Simulation summary

| Formula | Symmetry | System | Method | Remark | Result | experiment |
|---|---|---|---|---|---|---|
| NiRhAl2 | P4/mmm | - | PBEsol | - | cell volume per atom 12.5 A^3/atom | - |
| Li3P | Fm-3m | - | GW (G₀W₀@PBE) | - | calculated lowest direct band-gap energy E_dir 4.376 eV | - |
| B2 ScPt | Pm-3m | - | PBEsol | - | cell volume per atom 17.3 A^3/atom | volume 17.45 Å³/atom (diffraction) |
| fluorite-type SrCl2 | - | biaxially strained by -1% in the (110) plane | PBEsol | without LO-TO splitting | top zone-centre optical mode 188 cm⁻¹ | - |
| cubic LaH2 | - | biaxially strained by +2% in the (001) plane | PBE | - | softest optical mode frequency at q = 0 (negative if unstable) 770.4 cm⁻¹ | - |
| TiNbB | P3m1 | - | r²SCAN | - | N(E) within ~0.2 eV of E_F 0.684 states/eV per atom; Fermi velocity averaged over the Fermi surface 2.826 10⁵ m/s; G_H 69.70 GPa; VRH Young's modulus 179.3 GPa; elastic constant C11 310.7 GPa; elastic constant C12 72.30 GPa | - |
| Pt2Mo-type VNi2 | - | - | PBEsol | - | softest optical mode frequency at q = 0 (negative if unstable) 190.9 cm⁻¹ | - |
| Sr4Te3O | Pm-3m | - | PBEsol | - | calculated density 4.766 g cm⁻³; mean distance to the closest neighbouring atom 3.196 angstrom; cell parameter a 6.391 angstrom; mean interatomic distance between oxygen and its 6 nearest neighbouring atoms 3.196 angstrom; mean interatomic distance between tellurium and its 6 nearest neighbouring atoms 3.196 angstrom | - |
| 2H-SnS2 | P-3m1 | biaxially strained by +1% in the (0001) plane | PBE+D3(BJ) | - | G_H 22.73 GPa; VRH Young's modulus 55.82 GPa; elastic constant C11 118.2 GPa; elastic constant C12 30.23 GPa; elastic constant C13 14.08 GPa | - |
| KTaO3 | Pm-3m | under an applied pressure of 4 GPa | GW (G₀W₀@PBE) | - | calculated bandgap energy 3.34 eV | KTaO3 (Pm-3m) at ambient pressure: band gap 3.6 eV (powder, diffuse reflectance absorption spectroscopy) |
| AgAl3 | I4/mmm | with the lattice vectors of CuAl3 | PBE | - | N(E) within ~0.2 eV of E_F 0.320 states/eV per atom; Fermi velocity averaged over the Fermi surface 13.06 10⁵ m/s | - |
| Zr2TiN3 | P-3m1 | - | PBEsol | doubtful | unscreened plasma energy averaged over polarisation directions 7.085 eV; intraband plasma frequency ω_p (E ∥ ab) 6.923 eV | - |
| AgBiS2 | R-3m | - | PBEsol | - | E_f -0.26 eV/atom | AgBiS2 (phase not stated): formation enthalpy -118.6 kJ/mol (298 K, EMF) |
| ordered Sc0.5Ga0.5N | P3m1 | biaxially strained by +1.5% in the (0001) plane | PBEsol on HSE06 bands + spin-orbit coupling | - | isotropic average of the electron mobility at T = 300 K 590.7 cm²/Vs; electron mobility at 300 K averaged over directions in the strained plane 740.2 cm²/Vs; μ_e at 300 K (⊥ strained plane) 291.7 cm²/Vs | - |
| B2 CsCl | - | under an applied pressure of 1.5 GPa | PBEsol | - | static k value 7.0 | CsCl (Pm-3m) at ambient pressure: static permittivity 7.2 |
| ordered Ga0.5Al0.5N | P3m1 | - | PET-MAD-S 1.6+D3(BJ) (machine-learned potential) | - | cell volume per atom 10.8 A^3/atom | - |
| alpha-Zr | P63/mmc | - | PBEsol | - | incompressibility 99 GPa | bulk modulus 94.5 GPa (adiabatic, ultrasonics) |
| Mg2AgAuSb2 | P-4m2 | - | PET-OMAD-S (machine-learned potential) | - | incompressibility 66 GPa | - |
| HfZrSiN3 | I4mm | - | PET-OMAD-S (machine-learned potential) | - | cell volume per atom 10.6 A^3/atom | - |
| Ca2PI | R-3m | - | mBJ | - | calculated lowest direct band-gap energy E_dir 2.466 eV | - |
| Hf2Pd | I4/mmm | biaxially strained by +1% in the (001) plane | PBEsol | - | cell volume per atom 19.0 A^3/atom | unstrained Hf2Pd (I4/mmm): volume 19.48 Å³/atom (diffraction) |
| CuWMoAl | F-43m | - | SevenNet-l3i5 (machine-learned potential) | without LO-TO splitting | top zone-centre optical mode 257 cm⁻¹ | - |
| β-quartz-type BeF2 | - | - | r²SCAN | - | calculated density 2.143 g cm⁻³; unit cell dimension c 5.335 angstrom; shortest distance between beryllium and a neighbouring atom 1.545 angstrom | a = 4.9, c = 5.38 Å (diffraction); BeF2 (amorphous, glass): density 1.99 g/cm³ |
| HfNbCN | I41md | - | PET-OMat-S (machine-learned potential) | - | G_H 154.6 GPa; VRH Young's modulus 386.3 GPa; elastic constant C11 565.4 GPa; elastic constant C12 122.6 GPa; elastic constant C13 118.4 GPa; elastic constant C33 473.2 GPa | - |